Computed values

PBEsol predicts that a (10-10)-oriented surface of AlIrLu (P-62m) (thickness t = 12.0 Å) has an electronic DOS in a window of about ±0.2 eV centered on the Fermi energy of 0.718 states/eV per atom.
HSE06 gives a (100)-oriented surface of SnAlS2 (I4/mcm) (thickness t = 15.6 Å) an electronic DOS in a window of about ±0.2 eV centered on the Fermi energy of 0.127 states/eV per atom.
r²SCAN gives the (100) surface of Hf2Au3 (P4/nmm) (3.5 Å film) an electronic DOS in a window of about ±0.2 eV centered on the Fermi energy of 0.800 states/eV per atom.
r²SCAN predicts that HfSc4N4 (R-3m) has an electronic DOS in a window of about ±0.2 eV centered on the Fermi energy of 0.358 states/eV per atom, a Voigt–Reuss–Hill shear modulus of 99.95 GPa, a Hill Young's modulus EH of 249.3 GPa, an elastic stiffness coefficient c11 of 378.8 GPa, an elastic stiffness coefficient c12 of 86.81 GPa and an elastic stiffness coefficient c13 of 64.45 GPa.
r²SCAN gives Ru2NpSi2 (I4/mmm) an electronic DOS in a window of about ±0.2 eV centered on the Fermi energy of 0.559 states/eV per atom, a spin polarization near EF of 19.78 % and a maximum spin magnetic moment on a single atom of 3.667 μ_B. Measurements on Ru2NpSi2 (I4/mmm) find an ordered moment of 1.5 μB (for Np).
PBEsol gives the (100) surface of LaHfNbN3 (P21/m) (11.1 Å film) an electronic DOS in a window of about ±0.2 eV centered on the Fermi energy of 0.400 states/eV per atom.
LDA gives a (110)-oriented surface of PdRh4Ti5 (P4/mmm) (thickness t = 8.2 Å) an electronic DOS in a window of about ±0.2 eV centered on the Fermi energy of 0.989 states/eV per atom.
HSE06 gives a (100)-oriented surface of Zn2Cu4Y (I4/mmm) (thickness t = 15.9 Å) an electronic DOS in a window of about ±0.2 eV centered on the Fermi energy of 0.336 states/eV per atom.
r²SCAN gives a (11-20)-oriented slab of Cu2Ag (t_film ≈ 8 Å, surface ∥ parent {211}_cubic, outermost Ag → Pt) an electronic DOS in a window of about ±0.2 eV centered on the Fermi energy of 0.265 states/eV per atom.
HISS predicts that Ga2CuTe4 (I-42m) has an electronic DOS in a window of about ±0.2 eV centered on the Fermi energy of 0.400 states/eV per atom.
HSE06+D3(BJ) predicts that a two-dimensional (2D) nanosheet of SnTiSe4 (C2/m) (2L) has an electronic DOS in a window of about ±0.2 eV centered on the Fermi energy of 0.166 states/eV per atom.
LDA gives NdN (Fm-3m) an electronic DOS in a window of about ±0.2 eV centered on the Fermi energy of 4.803 states/eV per atom, a ⟨vF⟩ of 0.462 10⁵ m/s, a spin polarization near EF of 97.72 % and a maximum spin magnetic moment on a single atom of 2.868 μ_B. Experimentally, it has an ordered moment of 2.69 μB (for Nd, by neutron diffraction, on a powder).
r2SCAN+D3(BJ) predicts that a sheet of W2STe3 (Pm) (1 layer) has an electronic DOS in a window of about ±0.2 eV centered on the Fermi energy of 0.192 states/eV per atom.
r²SCAN gives a (110)-oriented surface of GaCoRuMn (F-43m) (thickness t = 4.1 Å) an electronic DOS in a window of about ±0.2 eV centered on the Fermi energy of 0.612 states/eV per atom, a spin polarization near EF of -16.22 % and a maximum spin magnetic moment on a single atom of 4.264 μ_B.
N12 predicts that a (110)-oriented surface of ZnAg2Sc (P4mm) (thickness t = 7.0 Å) has an electronic DOS in a window of about ±0.2 eV centered on the Fermi energy of 0.759 states/eV per atom.
PBEsol gives a (0001)-oriented surface of Ru3Cr (P6_3/mmc) (thickness t = 10.6 Å) an electronic DOS in a window of about ±0.2 eV centered on the Fermi energy of 1.216 states/eV per atom, a spin polarization near EF of 8.36 % and a maximum spin magnetic moment on a single atom of 1.377 μ_B.